Computed values

[r²SCAN] NiFeP [Pnma]: density = 7.25 g/cm^3, energy relative to competing phases = -11 meV per atom, atomization energy per atom = 4.67 eV/atom, density of states at the Fermi level = 0.25 per eV per atom
[HSE06+D3] HgAgTeI [Pmma]: theoretical smallest direct gap = 2.37 eV, density = 7.14 g/cm^3, energy relative to competing phases = 33 meV per atom
[r²SCAN] Nb2Pr3N6 [I4/mmm] (remark: 4f levels left out): theoretical VBM–CBM gap = 0.00 eV
[r²SCAN+rVV10] VTiF6 [P4/mcc]: density = 3.13 g/cm^3, atomization energy per atom = 5.40 eV/atom, density of states at the Fermi level = 0.29 per eV per atom
[HSE06+D3] Mg(PO2F2)2·2H2O [P-1]: formation energy = -2.17 eV/atom
[PBE] rubidium pentafluoroantimonate(III) [Cmcm]: theoretical smallest direct gap = 4.81 eV
[r²SCAN] GdWB2 [Pmmn]: B_0 = 116 GPa
[r²SCAN+rVV10] Mn2PtBe2 [Cmmm]: formation energy = -0.33 eV/atom
[HSE06] PbSO3 [Pnma]: theoretical smallest direct gap = 4.97 eV
[HSE06 with spin-orbit coupling] RhPSe [P213]: E_g,dir − E_g (HSE06+SOC) = 0.29 eV, HSE06 band gap reduction due to spin-orbit coupling = 0.05 eV
[r²SCAN] zinc monosulfide [Pmn21]: magnetic moment = 0.00 μB/atom
[r²SCAN] Al4Co3Fe2W [R-3m]: density = 8.09 g/cm^3, energy relative to competing phases = 55 meV per atom, atomization energy per atom = 4.92 eV/atom, density of states at the Fermi level = 0.30 per eV per atom
[mBJ] magnesium indium selenide [C2/m]: theoretical TB-mBJ bandgap = 2.10 eV
[r²SCAN+rVV10] PbRa2K4As4 [P63cm]: magnetic moment = 0.00 μB/atom
[r²SCAN] MnMgRb2F6 [Fm-3m]: magnetic moment = 0.00 μB/atom
[r²SCAN+U] chromatite (calcium chromate(VI)): V/N = 13.6 Å³ per atom [lab value: volume 13.89 Å³/atom (diffraction)]
[r²SCAN] rutile-type tantalum(IV) oxide: centre of gravity of the occupied O p-orbital PDOS = -6.34 eV
[r²SCAN] PtGaAl [P4/nmm]: V/N = 17.2 Å³ per atom
[r²SCAN] NiCoTa [Imma]: B_0 = 227 GPa
[r²SCAN] Sc4AsP3 [R-3m]: V/N = 19.2 Å³ per atom
[r²SCAN] GaCo3Nb2 [P63/mmc]: magnetic moment = 1.07 μB/atom
[r²SCAN] eta-Sn4Au [Ccce]: V/N = 25.5 Å³ per atom [lab value: Sn4Au (Aea2): volume 24.84 Å³/atom (diffraction)]
[r²SCAN+rVV10] vanadium difluoride [P-3m1]: density = 4.09 g/cm^3, energy relative to competing phases = 101 meV per atom, atomization energy per atom = 5.19 eV/atom [lab value: VF2 (tetragonal, P42/mnm): density 3960 kg/m³, or 3.96 g/cm³]
[r²SCAN+rVV10] MgZrF6 [P42/m]: formation energy = -3.98 eV/atom
[r²SCAN] PdAgO3 [Im-3]: magnetic moment = 0.00 μB/atom
[rev-vdW-DF2] Ge2AsNCl2 [Pc]: V/N = 24.0 Å³ per atom
[PBE] HfCa2GeO6 [P21/c]: theoretical VBM–CBM gap = 4.16 eV
[HSE06] TaS2Cl2 [C2/m]: theoretical VBM–CBM gap = 2.25 eV
[PBE] PdTi2Li [Fm-3m]: formation energy = -0.09 eV/atom
[r²SCAN] TiHfBa2O6 [Fm-3m]: formation energy = -3.54 eV/atom
[r²SCAN] sodium hexachlorozirconate(IV) [P321]: density = 2.43 g/cm^3, energy relative to competing phases = -35 meV per atom, atomization energy per atom = 3.87 eV/atom [lab value: Na2ZrCl6 (P-3m1): density 2.43 g/cm³ (298 K)]
[PBE] Ba5Te4S [R-3m]: magnetic moment = 0.00 μB/atom